Computed values

Formula	Space group	Case	Method	Remark	Result	lab value
Ti2CuAs3	P-4m2, tetragonal	-	rSCAN	-	theoretical VBM–CBM gap 0.00 eV	-
ordered MgSe0.25Te0.75	Cmmm, orthorhombic	-	WC	-	formation energy -0.96 eV atom⁻¹	-
Sn2Ge3S2Se3	R3m, rhombohedral	-2.25% uniaxial strain along [0001], other dimensions held	r2SCAN	doubtful: the gap is so narrow that the bands may be crossed or inverted	theoretical minimum direct band gap 0.364 eV	-
ZnCd2O3	Cc, monoclinic	-	HSE06	-	theoretical VBM–CBM gap 1.28 eV	-
thortveitite-type In2Ge2O7	C2/m, monoclinic	-	GW (G0W0@HSE06)	-	theoretical VBM–CBM gap 4.70 eV	band gap 4.43 eV
ordered Sn0.2Si0.3Ge0.5	R3m, rhombohedral	-	HSE06	-	theoretical VBM–CBM gap 0.28 eV	-
ordered PbS0.5Se0.5	I4_1/amd, tetragonal	at 2 GPa	LDA	doubtful: the gap is so narrow that the bands may be crossed or inverted	theoretical VBM–CBM gap 0.07 eV	PbS0.5Se0.5 (alloy, Fm-3m) at ambient pressure: band gap 0.33 eV (300 K)
Ca4Bi2O	I4/mmm	+3% shear strain between [100] and [001]	PBEsol	-	lowest ω_opt(Γ) (< 0 if imaginary) 59.65 cm-1	-
ZnTi4	I4/mmm, tetragonal	+2.4% biaxial strain in the (100) plane, other dimensions held	LDA	-	theoretical VBM–CBM gap 0.00 eV	-
B2PN	P-4m2, tetragonal	-	r2SCAN	-	theoretical minimum direct band gap 0.703 eV	-
SnZrSSe3	Cm, monoclinic	-	LDA	-	formation energy -0.98 eV atom⁻¹	-
InAlTe3	R32	-	HSE06	-	electronic density of states near the Fermi level (within about 0.2 eV) 0.073 states/eV per atom	-
InAl2N2P	Cm	-	HSE12s	-	theoretical VBM–CBM gap 0.00 eV	-
Al2InScN4	R-3m, rhombohedral	-2.4% biaxial strain in the (0001) plane	PET-OMAD-S (machine-learned potential)	-	strain energy 20.26 meV per atom; average in-plane stress (tensile positive) -13.91 GPa	-
Ge3Si2C3	Fmm2, orthorhombic	-	MACE-MPA-0 (machine-learned potential)	-	volume per atom 13.8 Å³/atom	-
MgLaYAl	F-43m	-	PBEsol	-	elastic constant C44 52.53 GPa; orientationally averaged unscreened plasma frequency 2.353 eV; mean ρ0 × λ over crystal directions 26.05 10⁻¹⁶ Ω m²; Hill-averaged Poisson ratio 0.236; polycrystalline longitudinal sound velocity 4.596 km s⁻¹; transverse acoustic velocity vT in polycrystalline form 2.701 km s⁻¹	-
AlHfTaO6	P42nm	on the lattice of ScHfTaO6	DD-r2SCANH	-	theoretical minimum direct band gap 5.241 eV	-
Co2MoB2	I4/mmm, tetragonal	-	HSE06	doubtful: it includes the strain energy of another functional's geometry	formation energy -0.05 eV atom⁻¹	-
In2K2CsI5	C2/m, monoclinic	-	DD-r2SCANH	-	theoretical VBM–CBM gap 3.56 eV	-
ScHfZn4	P4/mmm	-	r2SCAN	-	electron-phonon resistivity at 300 K 17.7 uOhm cm	-
TaYN2	P6_3/mmc, hexagonal	-	MACE-MPA-0 (machine-learned potential)	-	formation energy -1.51 eV atom⁻¹	-
RuAl2	I4/mmm	-	PET-OMAD-S (machine-learned potential)	without LO-TO splitting	top zone-centre optical mode 430 cm-1	-
Cu3AuPd2	P4/mmm, tetragonal	-	optPBE-vdW	-	formation energy -0.12 eV atom⁻¹	-
Ru3Zn2Si	Cmmm	-	r2SCAN	-	volume per atom 13.0 Å³/atom	-
Hf3ZrCl8	R3m	-	PET-OMat-S+D3(BJ) (machine-learned potential)	-	volume per atom 20.7 Å³/atom	-
Sn4SiGe3	Pmm2	+4.5% shear strain between [001] and [100]	r2SCAN	-	lowest ω_opt(Γ) (< 0 if imaginary) 34.94 cm-1	-
AlZr2	I4/mcm, tetragonal	+4.5% uniaxial strain along [100]	LDA	-	electronic density of states near the Fermi level (within about 0.2 eV) 1.238 states/eV per atom	-
CdGeSeTe	P3m1	-	rVV10	-	formation energy -0.16 eV atom⁻¹	-
GePTe3	R-3	-3% biaxial strain in the (0001) plane	LDA	-	lowest ω_opt(Γ) (< 0 if imaginary) 54.18 cm-1	-
AlTa2W	P4_2/mmc, tetragonal	-	r2SCAN+SOC	-	volume per atom 16.6 Å³/atom	-
Au2HfSr	P4/mmm, tetragonal	on the lattice of SrHfPd2	r2SCAN	without LO-TO splitting	top zone-centre optical mode 153 cm-1	-
Pt2Ti2S3Se5	Pm, monoclinic	+0.75% uniaxial strain along [001]	rVV10	-	maximum first-shell S–neighbour separation r_max 2.453 Å; mean transverse normal strain -0.106 %	-